## Ca₃GeS₄ (No. 25)
GGA-PBEsol results
remark: doubtful
mean electronic dielectric constant ε_∞: 8.081
zero-frequency electronic refractive index (directional average): 2.843

## K2PoI6 (I4/m)
GGA-PBEsol results
mean electronic dielectric constant ε_∞: 5.765
zero-frequency electronic refractive index (directional average): 2.401

## Li₂InYSe₄ (No. 10)
r2SCAN meta-GGA results
remark: doubtful
mean electronic dielectric constant ε_∞: 6.987
zero-frequency electronic refractive index (directional average): 2.643

## ilmenite CdSnO3 (R-3), -1.5% uniaxial strain along [11-20]
GGA-PBEsol results
remark: doubtful
mean electronic dielectric constant ε_∞: 4.968
zero-frequency electronic refractive index (directional average): 2.229

## NaMgSb (No. 216)
GGA-PBEsol results
remark: doubtful
mean electronic dielectric constant ε_∞: 9.595
κ_l,avg (300 K): 4.791 W/m·K
mean phonon thermal conductivity κ_ph at 300 K, excluding phonon-isotope scattering: 4.846 W/m·K
zero-frequency electronic refractive index (directional average): 3.098

## ordered Zn₀.₅Cd₀.₅S₀.₂₅Se₀.₅Te₀.₂₅ (No. 1)
GGA-PBEsol results
remark: doubtful
mean electronic dielectric constant ε_∞: 7.863
zero-frequency electronic refractive index (directional average): 2.804

## KClF2 (R-3m)
GGA-PBEsol results
mean electronic dielectric constant ε_∞: 2.080
zero-frequency electronic refractive index (directional average): 1.442
extraordinary minus ordinary refractive index: 0.262

## ordered Mg₀.₂₅Cd₀.₇₅Se₀.₅Te₀.₅ (No. 38)
GGA-PBEsol results
remark: doubtful
mean electronic dielectric constant ε_∞: 7.570
κ_l,avg (300 K): 3.767 W/m·K
mean phonon thermal conductivity κ_ph at 300 K, excluding phonon-isotope scattering: 3.828 W/m·K
zero-frequency electronic refractive index (directional average): 2.751

## ordered ZnS₀.₂₅Se₀.₅Te₀.₂₅ (No. 82)
GGA-PBEsol results
remark: doubtful
mean electronic dielectric constant ε_∞: 7.599
zero-frequency electronic refractive index (directional average): 2.756

## BaSi4O9 (P-6c2)
r2SCAN+D3(BJ)-ATM results
mean electronic dielectric constant ε_∞: 2.754
zero-frequency electronic refractive index (directional average): 1.659
extraordinary minus ordinary refractive index: -0.025

## CsRbZnSe (F-43m)
GGA-PBEsol results
mean electronic dielectric constant ε_∞: 6.793
zero-frequency electronic refractive index (directional average): 2.606
extraordinary minus ordinary refractive index: 0.000

## Ag₂Au₂SnPbO₄ (No. 5)
r2SCAN meta-GGA results
remark: doubtful
mean electronic dielectric constant ε_∞: 7.767
zero-frequency electronic refractive index (directional average): 2.787

## ordered In₀.₂₅Ga₀.₇₅P (No. 156), (101̄0) biaxial strain, ε_∥ = -3.6%, ε_⊥ = 0
r2SCAN meta-GGA results
remark: doubtful
mean electronic dielectric constant ε_∞: 9.047
zero-frequency electronic refractive index (directional average): 3.008

## thallium(I) phosphate (No. 173)
r2SCAN meta-GGA results
mean electronic dielectric constant ε_∞: 4.261
zero-frequency electronic refractive index (directional average): 2.064
extraordinary minus ordinary refractive index: 0.056

## BeZn₄Se₃Te₂ (No. 44)
GGA-PBEsol results
remark: doubtful
mean electronic dielectric constant ε_∞: 7.869
κ_l,avg (300 K): 10.71 W/m·K
mean phonon thermal conductivity κ_ph at 300 K, excluding phonon-isotope scattering: 11.16 W/m·K
zero-frequency electronic refractive index (directional average): 2.805

## ordered Hf₀.₅Zr₀.₅GeO₄ (No. 119)
DFT-LDA results
mean electronic dielectric constant ε_∞: 4.396
zero-frequency electronic refractive index (directional average): 2.097
extraordinary minus ordinary refractive index: 0.102

## TlSe₃Cl (No. 160)
DFT-LDA results
remark: doubtful
mean electronic dielectric constant ε_∞: 8.514
zero-frequency electronic refractive index (directional average): 2.918

## Na2CaSnSTe3 (Cm), +1% biaxial strain in the (100) plane
GGA-PBEsol results
remark: doubtful
mean electronic dielectric constant ε_∞: 5.225
zero-frequency electronic refractive index (directional average): 2.286

## CdAlInO₄ (No. 74)
r2SCAN+D3(BJ) results
mean electronic dielectric constant ε_∞: 3.966
zero-frequency electronic refractive index (directional average): 1.991

## Fr2LuInI6 (Fm-3m)
GGA-PBEsol results
mean electronic dielectric constant ε_∞: 4.491
zero-frequency electronic refractive index (directional average): 2.119
extraordinary minus ordinary refractive index: 0.000

## BeCd₃S₄ (No. 215)
GGA-PBEsol results
mean electronic dielectric constant ε_∞: 6.146
zero-frequency electronic refractive index (directional average): 2.479
extraordinary minus ordinary refractive index: 0.000

## lithium peroxide (No. 136)
GGA-PBEsol results
mean electronic dielectric constant ε_∞: 2.594
zero-frequency electronic refractive index (directional average): 1.611
extraordinary minus ordinary refractive index: -0.146

## SrZnCdF₆ (No. 149)
GGA-PBEsol results
mean electronic dielectric constant ε_∞: 2.350
zero-frequency electronic refractive index (directional average): 1.533
extraordinary minus ordinary refractive index: -0.045

## B3 aluminum arsenide, +1.5% uniaxial strain parallel to [110]
AK13 results
mean electronic dielectric constant ε_∞: 7.381
zero-frequency electronic refractive index (directional average): 2.717
experiment: unstrained AlAs (F-43m): electronic permittivity = 8.16, refractive index = 2.95 (at 850 nm)